Ag2Cu7 [C2/m] / MACE-MPA-0 (machine-learned potential) / bulk modulus K 114 GPa
SnZnSb₂ [I4̄2d, tetragonal] / WC / formation energy 0.1 eV atom⁻¹
HgCd₂S₃ [Cmc2₁, orthorhombic], (100) face, t_film = 18.6 Å / PET-OMAD-S (machine-learned potential) / surface energy σ 0.4 J/m^2
Zn₆SSe₂Te₃ [P3m1, trigonal], neutral Zn self-interstitial, vs. pure elements, 36 atoms/cell / r2SCAN / formation enthalpy 1.9 eV
RhIrLa₆O₁₄ [C2/m, monoclinic] / N12 (remark: doubtful) / average volume per atom 14 Å³ per atom
Pt₃VSe₆Te₂ [P3̄m1, trigonal], Cr replacing Pt (next to 6 Te), sublattice concentration 1/9 / PBEsol+DMFT / long-time d-shell moment in the paramagnet (maximum over sites) 3.133 μB / highest instantaneous on-site magnetic moment of the d electrons 3.382 μB
Pb2SeO4F2 [C2/c] / HSE06 / cell length a 14.29 Å / unit-cell parameter b 4.678 Å / unit-cell parameter c 8.851 Å [measured: a = 14.078, b = 4.627, c = 8.863 Å (powder diffraction refinement, on the paper's own axes)]
Ga₂MgGeN₄ [I4̄2m, tetragonal], (100) face, t_film = 6.9 Å / r2SCAN+SOC / ionization energy 6.0 eV
Ru₃Sr₂O₈ [C2/m, monoclinic], (110) face, t_film = 10.8 Å / HSE06 / calculated band gap 1.7 eV
BaGaBO3F2 [P63/m], Zn substituting for Ga, 1 in 6 / SevenNet-l3i5 (machine-learned potential) / energy of substitution 2.4 eV
CaV2O6 [C2/m], Ti substituting for V, 1 in 6 / WC / total spin moment ms of the cell 1 μB / maximum spin magnetic moment on a single atom 0.470 μB
In₃PdIr₂Mg₃ [P6̄2m, hexagonal], (101̄0) face, t_film = 6.6 Å / r2SCAN / density of states within about 0.2 eV of the Fermi energy 0.427 states/eV per atom
AlGa₂N₂P [Imm2, orthorhombic], (100) face, t_film = 8.5 Å / GAM / conduction band minimum below the vacuum level 3.6 eV
Cu₃Mg₃Ca [P6₃/m, hexagonal], (0001) face, t_film = 10.6 Å / HSE06 (remark: doubtful: it includes the strain energy of another functional's geometry) / surface energy σ 0.8 J/m^2
Ca₂PN₃ [Cmce, orthorhombic] / r2SCAN+D3(BJ) / formation energy -1.4 eV atom⁻¹
SnAgLu [P6̄2m, hexagonal] / HSE06 / density of states within about 0.4 eV of the Fermi energy 0.123 states/eV per atom
Co₃Ru₃W₂ [P6̄m2, hexagonal], neutral W-on-Co antisite, vs. pure elements, 24 atoms/cell / PET-OMat-S (machine-learned potential) / formation enthalpy 0.7 eV
Ta5W3 [P4/mmm], (110) surface, 11.4 Å film / EAM (force field) / surface energy σ 2.1 J/m^2
Ti₃NbO₈ [Cm, monoclinic], neutral O-site vacancy (site 3 of 8), 36 atoms/cell / PBEsol / density of states within about 0.4 eV of the Fermi energy 0.478 states/eV per atom
Y4CuSn8 [Pmm2], Lu substituting for Y (site 2 of 4), 1 in 8 / r2SCAN / energy of substitution 0.4 eV
Rh₂Ti [Cmmm, orthorhombic], (100) face, t_film = 7.6 Å / PBEsol / E_vac − EF 4.6 eV
FeNaCs₂Cl₆ double perovskite [Fm3̄m, cubic], (110) face, t_film = 10.9 Å / r2SCAN+rVV10 (remark: doubtful: it includes the strain energy of another functional's geometry) / surface energy σ 0.3 J/m^2
Pt7Ag2 [P-31m] / PET-MAD-S 1.6 (machine-learned potential) / formation energy 0.0 eV atom⁻¹
CuPt₃La₄ [Pmm2, orthorhombic], Pd replacing Pt (site 3 of 3), sublattice concentration 1/12 / HSE03 / density of states within about 0.4 eV of the Fermi energy 0.712 states/eV per atom
CdPb₂O₂Cl₂ [C2/m, monoclinic] / GW (G₀W₀@PBE) / calculated minimum vertical band gap 3.264 eV
Bi₂PtCs₂ [Cmcm, orthorhombic] / r2SCAN (remark: doubtful) / harmonic average of the effective mass of holes over crystal directions 1.141 mₑ
CuIrO₄ [I4₁md, tetragonal], neutral O-site vacancy (next to 1 Cu and 2 Ir), vs. pure elements, 24 atoms/cell / HSE06 (remark: doubtful: it includes the strain energy of another functional's geometry) / formation enthalpy 2.2 eV
Hf₂BaO₅ [C2/m, monoclinic], S replacing O (site 5 of 8), sublattice concentration 1/30 / optPBE-vdW / calculated largest gap near EF 2.933 eV / calculated E_LUMO − E_HOMO 2.933 eV
MgCu2SiS4 [Pmn21], Mn substituting for Cu, 1 in 8 / PBEsol / total spin moment ms of the cell 4 μB / maximum spin magnetic moment on a single atom 3.320 μB
Al₂BaS₄ [P4/nbm, tetragonal] / SevenNet-l3i5+D3(BJ) (machine-learned potential) (remark: without LO-TO splitting) / highest optical phonon frequency at Γ 495 1/cm
Al₅Cr [C2/c, monoclinic], Mo replacing Cr, sublattice concentration 1/6 / vdW-DF-cx (remark: doubtful: it includes the strain energy of another functional's geometry) / energy of substitution -0.8 eV
Hg₇CdS₄Se₄ [Pm, monoclinic], neutral S-on-Se antisite (site 1 of 4), vs. pure elements, 32 atoms/cell / r2SCAN / formation enthalpy 0.1 eV